Calculated properties

With DFT-r2SCAN, we obtain for CdNi₅ (space group Cmmm) (remark: doubtful) a mL (most magnetic element) of 0.047 Bohr magnetons.
Calculations on Ta₃SBr₇ (space group Cm) (+3% uniaxial strain along [010]) with rev-vdW-DF2 yield a cell volume per atom of 25.3 Å3/atom.
With CHGNet 0.3.0 (machine-learned potential), we obtain for HfRh₃B (space group Pm-3m) (on the lattice of LaRh3B) an elastic stiffness coefficient c11 of 186.8 GPa, an elastic stiffness coefficient c12 of 126.9 GPa and an elastic stiffness coefficient c44 of -2.51 GPa.
Calculations on Pb₃CdSe₂Te₂ (space group R-3m) with GFN1-xTB (tight binding) yield a bulk elastic modulus of 72 GPa.
Calculations on Cd2WVN4 (space group P-6m2) with MS-B86bl yield a computed bandgap of 0.00 eV.
Calculations on hexagonal Pd₂Ge with PET-MAD-S 1.6 (machine-learned potential) yield a polycrystalline shear modulus in the Voigt-Reuss-Hill approximation of 35.51 GPa, an E_VRH of 99.00 GPa, an elastic stiffness coefficient c11 of 212.6 GPa, an elastic stiffness coefficient c12 of 145.1 GPa, an elastic stiffness coefficient c13 of 145.4 GPa and an elastic stiffness coefficient c33 of 151.2 GPa.
Calculations on Sc2AuSi3 (space group P-6m2) with DFT-r2SCAN (remark: doubtful: it relaxed to a cell whose proportions differ from the given one's by over 8%) yield a formation enthalpy of -0.61 eV per atom.
Calculations on Sn₂GePb (space group I-42d) with DFT-HSE06 yield a density of states within about 0.2 eV of the Fermi energy of 0.037 states/eV per atom.
Calculations on Mg₂WO₅ (space group Cmcm) with RS-DDH yield an absorption edge at α = 10 μm⁻¹ of 5.562 eV, a reflectance at 589 nm of 10.52 %, a n(589 nm) of 1.960, an absorption index k at 589 nm of 0.000, a n(193 nm) of 2.749 and an absorption index k at 193 nm of 1.483.
Calculations on CoPtNi₂Si₄ (space group I4mm) with HISS yield a cell volume per atom of 11.7 Å3/atom.
Calculations on MgHgZn₂Te₄ (space group Amm2) with DFT-HSE06 yield a computed bandgap of 1.35 eV.
When unstrained TiB (Pnma) is measured, the volume is 10.67 Å³/atom (diffraction). With DFT-HSE06, we obtain for FeB-type titanium monoboride (+1.2% biaxial strain in the (010) plane) a cell volume per atom of 10.7 Å3/atom.
With BEEF-vdW, we obtain for Ba₂Y₂O₄IBr (space group P4mm) (remark: doubtful: it includes the strain energy of another functional's geometry) a formation enthalpy of -2.91 eV per atom.
With MACE-MPA-0 (machine-learned potential), we obtain for L12 NbRu₃ a bulk elastic modulus of 248 GPa.
With DFT-HSE06, we obtain for LaIrGaSi (space group Cmcm) (remark: without LO-TO splitting) an ω_max(Γ) of 329 1/cm.
Experimentally, unstrained Nb2O5 (U3O8 type) has a band gap of 3.3 eV. Calculations on M-niobium pentoxide (space group I4/mmm) (-1% uniaxial strain along [110]) with DFT-HSE06 yield a computed bandgap of 2.89 eV.
Calculations on CaY₂ZrO₆ (space group R3) with LAK yield a computed bandgap of 5.26 eV.
Calculations on CaPbCu₄O₆ (space group Pmm2) with GAM yield a density of states within about 0.4 eV of the Fermi energy of 0.347 states/eV per atom.
With DFT-r2SCAN, we obtain for Mn2Fe5Ni3 (space group P2/m) a computed bandgap of 0.00 eV.
With PBEsol+D3(BJ), we obtain for In₆GaAlN₈ (space group P3m1) (-1.2% biaxial strain in the (0001) plane) a computed minimum direct band gap of 0.394 eV.
With DFT-HSE06, we obtain for TiIr₂Ga (space group I4/mmm) a lowest optical-branch frequency at the BZ center (negative for an imaginary mode) of 119.2 1/cm.
Calculations on HfFeRhIn (space group P-42m) with MACE-MPA-0 (machine-learned potential) yield a bulk elastic modulus of 145 GPa.
Calculations on W₅Se₂ (space group I4/mmm) with rVV10 yield an elastic stiffness coefficient c33 of 103.9 GPa, an elastic stiffness coefficient c44 of 7.70 GPa and a Poisson's ratio (Hill) of 0.324.
Calculations on VRh (space group P4/mmm) (at 9 GPa) with rMS-RPBEl yield a computed bandgap of 0.00 eV.